DFT results

Measurements on KTa0.50Nb0.50O3 (alloy) find a static permittivity of 290 (at 12.5 GHz, 350 nm film on R-plane sapphire, resonant cavity). When K<sub>2</sub>TaNbO<sub>6</sub> (Imm2, no. 44) (+2% biaxial strain in the (010) plane, other dimensions held) is calculated with r²SCAN, the static permittivity is 62.9.
In the lab, Nb3Au2 (I4/mmm) shows a volume of 17.34 Å³/atom (diffraction). When Nb<sub>3</sub>Au<sub>2</sub> (I4/mmm, no. 139) is calculated with PET-OMat-S (machine-learned potential), the volume is 18.0 Å³/atom.
We ran r²SCAN on AlBAs<sub>2</sub> (R3m, no. 160) (at 15 GPa) and found that its volume is 16.1 Å³/atom.
We ran r²SCAN on MnCuP<sub>4</sub> (P2/m, no. 10) and found that its volume is 13.8 Å³/atom.
When MoZn<sub>8</sub> (I4/mmm, no. 139) (on the lattice of MoPd8) is calculated with PET-OMat-S (machine-learned potential), the lowest optical phonon at the zone centre (negative if imaginary) is 65.65 cm⁻¹.
We ran PET-OMat-S (machine-learned potential) on delafossite AgInO<sub>2</sub> (-1.2% uniaxial strain along [1-100]) and found that its energy relative to the unstrained cell is 0.850 meV/atom and its uniaxial stress, positive in tension is -1.468 GPa.
We ran LDA on Y<sub>2</sub>B<sub>2</sub>O<sub>4</sub>SeS (Cm, no. 8) (remark: doubtful: it includes the strain energy of another functional's geometry) and found that its energy of formation is -2.74 eV/atom.
We ran LDA on CaCd<sub>2</sub>In (Fm-3m, no. 225) (remark: doubtful) and found that its mean Fermi velocity is 10.25 10⁵ m/s.
We ran LDA on CaPt<sub>3</sub>Ga<sub>4</sub> (P4/mmm, no. 123) and found that its volume is 17.8 Å³/atom.
We ran PBEsol+DMFT on Hf2Pd (I4/mmm) and found that its largest lasting moment of a d shell in the paramagnet is 0.028 μB, its largest instantaneous moment of a d shell is 0.806 μB and its mass enhancement of the quasiparticles is 1.007.
When In3PSb2 (P3m1) is calculated with PET-OMat-S (machine-learned potential), the elastic constant C44 is 16.91 GPa, the Poisson's ratio (Hill average) is 0.289, the Vickers hardness (empirical estimate) is 3.064 GPa, the longitudinal speed of sound in a polycrystal is 3.632 km/s, the transverse speed of sound in a polycrystal is 1.980 km/s and the elastic Debye temperature is 204.8 K.
When LaNiGa (P-6m2) is calculated with PBEsol, the density of states within about 0.2 eV of the Fermi level is 0.820 states/eV per atom and the mean Fermi velocity is 4.040 10⁵ m/s.
We ran GFN1-xTB (tight binding) on GeC (P-6m2) (-2% biaxial strain in the (0001) plane) and found that its energy relative to the unstrained cell is 12.28 meV/atom and its mean in-plane stress, positive in tension is -8.071 GPa.
When Al<sub>3</sub>InP<sub>2</sub>AsSb (P1, no. 1) is calculated with evGW0@r2SCAN, the calculated band gap is 1.94 eV.
We ran r²SCAN on AgCu<sub>2</sub>PS<sub>4</sub> (Pmn2<sub>1</sub>, no. 31) (+2.4% uniaxial strain along [010], other dimensions held) and found that its energy relative to the unstrained cell is 3.563 meV/atom and its uniaxial stress, positive in tension is 2.528 GPa.
We ran r2SCAN+SOC on Ti<sub>2</sub>C (P-3m1, no. 164) and found that its volume is 13.3 Å³/atom.